Computed values

When the Ti-Ru-Co-Ni compound Ti4RuCo4Ni [P4/mmm] is calculated with rSCAN, the average DOS within approximately ±0.2 eV of the Fermi level is 0.906 states/eV per atom.

We ran r²SCAN on the Mo-W-Al compound MoW2Al6 [C222] (at 6 GPa) and found that its average DOS within approximately ±0.2 eV of the Fermi level is 0.640 states/eV per atom.

When the Lu-In-Sn compound LuInSn2 [P4/nmm] is calculated with r2SCAN+rVV10+SOC, the average DOS within approximately ±0.2 eV of the Fermi level is 0.384 states/eV per atom.

When the Co-Sn compound CoSn2 [I4/mcm] is calculated with MS2, the average DOS within approximately ±0.2 eV of the Fermi level is 0.430 states/eV per atom.

We ran vdW-DF3-opt1 on the Ca-Ni-Ga-Al compound Ca2NiGa3Al4 [P-4m2] and found that its average DOS within approximately ±0.2 eV of the Fermi level is 0.359 states/eV per atom.

We ran rev-vdW-DF2 on NbWMoS6 (niobium tungsten molybdenum sulfide) [P3m1] and found that its average DOS within approximately ±0.2 eV of the Fermi level is 0.303 states/eV per atom.

When NbPtS4 [P2/m] is calculated with MS-B86bl, the average DOS within approximately ±0.2 eV of the Fermi level is 0.593 states/eV per atom.

We ran SCAN on the Ti-Ru compound Ti4Ru [R-3m] and found that its average DOS within approximately ±0.2 eV of the Fermi level is 0.912 states/eV per atom.

We ran optB88-vdW on the Ti-Mn-Pd-Cd compound TiMnPdCd [Pmmm] (remark: doubtful) and found that its average DOS within approximately ±0.2 eV of the Fermi level is 0.811 states/eV per atom, its ⟨vF⟩ is 2.476 10⁵ m/s, its spin polarization near the Fermi level is -64.15 % and its max. atomic spin moment ms is 2.261 μ_B.

We ran LDA on the Ta-Ti-Ir compound Ta3Ti3Ir2 [R32] (on the lattice of Zr3Ti3Ir2) and found that its average DOS within approximately ±0.2 eV of the Fermi level is 0.885 states/eV per atom.

When In3B2SbAs4 [Imm2] (-2.4% uniaxial strain along [100]) is calculated with r²SCAN, the average DOS within approximately ±0.2 eV of the Fermi level is 0.122 states/eV per atom and the axial stress under uniaxial loading (tensile positive) is -1.531 GPa.

When AlTe [Fm-3m] is calculated with HSE, the average DOS within approximately ±0.2 eV of the Fermi level is 0.392 states/eV per atom and the ⟨vF⟩ is 11.08 10⁵ m/s.

When the Cu-Ag compound CuAg7 [Fm-3m] (-1% biaxial strain in the (100) plane) is calculated with GGA-PBEsol, the average DOS within approximately ±0.2 eV of the Fermi level is 0.272 states/eV per atom, the elastic strain energy is 2.224 meV per atom and the average in-plane stress (tensile positive) is -2.123 GPa.

We ran rMS-RPBEl on Ta2Nb2VC5 (tantalum niobium vanadium carbide) [R3m] (+0.75% biaxial strain in the (0001) plane) and found that its average DOS within approximately ±0.2 eV of the Fermi level is 0.375 states/eV per atom.

We ran WC on CsCl-type CoGa (at 10 GPa) and found that its average DOS within approximately ±0.2 eV of the Fermi level is 0.667 states/eV per atom and its ⟨vF⟩ is 2.716 10⁵ m/s.

We ran r2SCAN+rVV10 on Ti2SnS4Te2 [Cm] and found that its average DOS within approximately ±0.2 eV of the Fermi level is 0.244 states/eV per atom.

When the Ni-Pt compound NiPt5 [P4/mmm] is calculated with GGA-PBEsol, the average DOS within approximately ±0.2 eV of the Fermi level is 1.713 states/eV per atom, the spin polarization near the Fermi level is -7.13 %, the max. atomic spin moment ms is 0.539 μ_B and the orbital moment m_orb of the most strongly magnetic element is 0.010 μ_B.

When the Zr-Mo compound Zr5Mo [Cmmm] (at 16 GPa) is calculated with GGA-PBEsol, the average DOS within approximately ±0.2 eV of the Fermi level is 1.271 states/eV per atom.

When PbGe3C2 [P3m1] (-1.5% biaxial strain in the (11-20) plane) is calculated with GGA-PBEsol, the average DOS within approximately ±0.2 eV of the Fermi level is 0.144 states/eV per atom, the elastic strain energy is 4.514 meV per atom and the average in-plane stress (tensile positive) is -2.796 GPa.

When CoNiSi2 (cobalt nickel silicide) [P21] (+3.6% shear strain between [010] and [001]) is calculated with GGA-PBEsol, the average DOS within approximately ±0.2 eV of the Fermi level is 0.408 states/eV per atom, the elastic strain energy is 4.431 meV per atom and the shearing stress is 3.612 GPa.

When the Ir-Rh-Fe-Co compound IrRh2Fe3Co2 [Fmmm] is calculated with GGA-PBEsol, the average DOS within approximately ±0.2 eV of the Fermi level is 1.347 states/eV per atom and the max. atomic spin moment ms is 2.669 μ_B.

We ran r²SCAN on MnCo2Ge [Fm-3m] (+2% biaxial strain in the (111) plane, other dimensions held) and found that its average DOS within approximately ±0.2 eV of the Fermi level is 0.357 states/eV per atom, its ⟨vF⟩ is 5.076 10⁵ m/s, its spin polarization near the Fermi level is 64.57 %, its max. atomic spin moment ms is 3.321 μ_B, its elastic strain energy is 13.52 meV per atom and its average in-plane stress (tensile positive) is 9.137 GPa. Experiment gives unstrained MnCo2Ge (L21, Fm-3m) an ordered moment of 3.6 μB (for Mn).

When the Pt-Ni compound PtNi [Pmmn] is calculated with LDA, the average DOS within approximately ±0.2 eV of the Fermi level is 1.612 states/eV per atom, the ⟨vF⟩ is 2.451 10⁵ m/s, the spin polarization near the Fermi level is -51.10 % and the max. atomic spin moment ms is 0.730 μ_B. Experimentally, Ni0.5Pt0.5 (alloy, Fm-3m) has an ordered moment of 0.28 μB (for Ni, magnetic diffuse neutron scattering).

When Cu4InSn2Sb (copper indium tin antimonide) [Pmm2] is calculated with r2SCAN+rVV10, the average DOS within approximately ±0.2 eV of the Fermi level is 0.320 states/eV per atom.